the study of adsorption in HSE06 (starting from r2SCAN's structures) run on trigonal Nb8KO14 (0001) (space group P-3m1, no. 164) finished: HSE06 adsorption energy of CO = -1.52 eV
DFT-r2SCAN run on orthorhombic GdPSe (space group Pnma, no. 62) finished: shear modulus = 52 GPa, tensile modulus = 127 GPa
DFT-r2SCAN run on MnAlGe (space group P4mm), (100) surface finished: specific surface energy = 1.30 J/m²
r2SCAN+U run on orthorhombic titania (TiO2) (space group Imma, no. 74) finished: calculated band gap E_g = 3.34 eV; vs expt.: TiO2 (phase not stated): band gap = 3.03 eV (0 K, direct)
DFT-r2SCAN run on tetragonal Ir2NaB2 (space group I4/mmm, no. 139) finished: ρ_calc = 9.12 g/cm³, cohesive energy = 5.85 eV atom⁻¹, Fermi-level density of states = 0.254 per eV per atom
r2SCAN+rVV10 run on monoclinic La7BaSb6 (space group P21, no. 4) (remark: the magnetic order is undecided) finished: total magnetic moment per atom = 0.23 Bohr magnetons per atom
DFT-r2SCAN run on monoclinic niobium(V) oxide (Nb2O5) (space group C2, no. 5) finished: ΔE_f = -2.88 eV atom⁻¹; vs expt.: Nb2O5 (monoclinic): formation enthalpy = -1897 kJ/mol (298 K)
DFT-r2SCAN run on hexagonal Sn19Mn18Sc3 (space group P6/mmm, no. 191) finished: ΔE_f = -0.09 eV atom⁻¹
DFT-r2SCAN run on NbMnSi (space group P-62m) finished: average volume per atom = 14.4 Å³ per atom; vs expt.: volume = 14.07 Å³/atom (diffraction)
an optimally tuned hybrid (PBE-based) run on cubic ReTeS (space group F-43m, no. 216) finished: tuned short-range Fock exchange fraction α = 18.6 %, spread Ω of the Wannier function used in the optimal tuning = 3.60 Å²
derived from a search for surface states (r2SCAN) run on orthorhombic Al2ZnP2S (space group Pmn21, no. 31) finished: semi-local surface gap normalised to the bulk value, E_g,surf/E_g,bulk = 96 %
r2SCAN+rVV10 run on monoclinic HgRb2I2Cl2 (space group P21/m, no. 11) finished: calculated band gap E_g = 2.70 eV